First-principles data

monoclinic Pb$_3$Hf$_2$SnO$_9$ (No. 6); HSE06; calculated bandgap energy: 3.86 eV
orthorhombic CsAu$_2$Cl$_3$ (No. 63); HSE06; calculated bandgap energy: 3.18 eV
monoclinic ordered Al$_{0.5}$Ga$_{0.5}$P$_{0.5}$Sb$_{0.5}$ (No. 6), on the lattice of AlGaPAs; PBEsol (remark: doubtful: the gap is so narrow that the bands may be crossed or inverted); calculated bandgap energy: 0.09 eV
trigonal W$_2$MoO$_9$ (No. 164), +0.8% uniaxial strain along [0001]; HSE06@PBE; calculated bandgap energy: 1.93 eV
wurtzite BP (P63mc), +1.5% uniaxial strain along [11-20]; HSE06; calculated bandgap energy: 1.63 eV [lab value: unstrained BP (zincblende, F-43m): band gap 2.1 eV (300 K)]
tetragonal AlPO$_4$ (No. 82), +2.4% uniaxial strain along [110], other dimensions held; PBEsol; calculated bandgap energy: 5.67 eV [lab value: unstrained AlPO4 (phase not stated): optical gap 8.1 eV]
SiGe3O8 (C2), -0.8% biaxial strain in the (010) plane; HSE06@PBE; calculated bandgap energy: 5.51 eV
monoclinic Pb$_2$Bi$_2$O$_5$ (No. 14); HSE06@PBE; calculated bandgap energy: 3.12 eV
monoclinic ZrO$_2$ (No. 14), -2.25% biaxial strain in the (010) plane, other dimensions held; HSE06@PBE; calculated bandgap energy: 5.87 eV [lab value: unstrained ZrO2 (P21/c): band gap 5.5 eV]
trigonal GeMo$_3$C$_3$Sn (No. 156); WC; calculated bandgap energy: 0.00 eV
monoclinic ordered Mg$_{0.5}$Cd$_{0.5}$Te$_{0.75}$Se$_{0.25}$ (No. 5), -1.5% biaxial strain in the (001) plane, other dimensions held; HSE06@PBE; calculated bandgap energy: 2.28 eV
trigonal ordered In$_{0.5}$Al$_{0.5}$P$_{0.5}$As$_{0.5}$ (No. 156); PBEsol0; calculated bandgap energy: 2.08 eV
orthorhombic Ti$_5$Nb (No. 47), +2.4% biaxial strain in the (010) plane, other dimensions held; optB88-vdW; calculated bandgap energy: 0.00 eV
hexagonal WP (No. 187), +3% biaxial strain in the (0001) plane; WC; calculated bandgap energy: 0.00 eV [lab value: unstrained WP (Pnma): band gap 0 eV (a metal, no gap)]
LiCrTe2 (P-3m1); rSCAN; calculated bandgap energy: 0.00 eV
triclinic ScGaGeSiO$_7$ (No. 1), -3% biaxial strain in the (001) plane, other dimensions held; PBEsol; calculated bandgap energy: 4.23 eV
rhombohedral ordered ScIn$_{0.5}$Ga$_{0.5}$Se$_3$ (No. 146), +2% biaxial strain in the (0001) plane; r2SCANh; calculated bandgap energy: 1.05 eV
Au (Im-3m); SCAN; calculated bandgap energy: 0.00 eV [lab value: Au (Fm-3m): band gap 0 eV (a metal, no gap)]
trigonal ZrSnTe$_4$ (No. 164); vdW-DF-C09; calculated bandgap energy: 0.00 eV
tetragonal BaHI (No. 129); LDA; calculated bandgap energy: 2.21 eV
cubic YO (No. 216), +2% biaxial strain in the (110) plane, other dimensions held; PBEsol; calculated bandgap energy: 0.00 eV
cubic Cs$_2$CuF$_6$ (No. 225), -3% uniaxial strain along [111]; PBEsol; calculated bandgap energy: 0.00 eV
monoclinic SnSi$_5$C$_6$ (No. 6), -0.75% biaxial strain in the (001) plane; PBE0@PBE; calculated bandgap energy: 2.37 eV
NaMgBO3 (C2/c); PBE; calculated bandgap energy: 3.45 eV
Ge3Sn3N8 (P-6); HSE06@PBE; calculated bandgap energy: 1.97 eV
rhombohedral MnFe$_3$ (No. 166), -0.5% biaxial strain in the (11-20) plane; PBEsol; calculated bandgap energy: 0.00 eV
4H-CdI$_2$; HSE06; calculated bandgap energy: 3.06 eV [lab value: band gap 3.47 eV (an indirect gap, at an unstated temperature, from the absorption edge)]
Y2ScInN4 (P2/m); HSE06; calculated bandgap energy: 1.84 eV
A-La$_2$O$_3$; GW (G₀W₀@PBE); calculated bandgap energy: 5.77 eV [lab value: band gap 6.0 eV]
tetragonal Ba$_2$ZrPbO$_6$ (No. 123), -3% uniaxial strain along [001]; PBE0@PBE; calculated bandgap energy: 2.91 eV
WMoSe4, sheet, +1.5% uniaxial strain along a shortest lattice vector; HSE06; calculated bandgap energy: 2.06 eV
trigonal TiSnS$_4$ (No. 156), at 2 GPa; LDA (remark: doubtful: the gap is so narrow that the bands may be crossed or inverted); calculated bandgap energy: 0.07 eV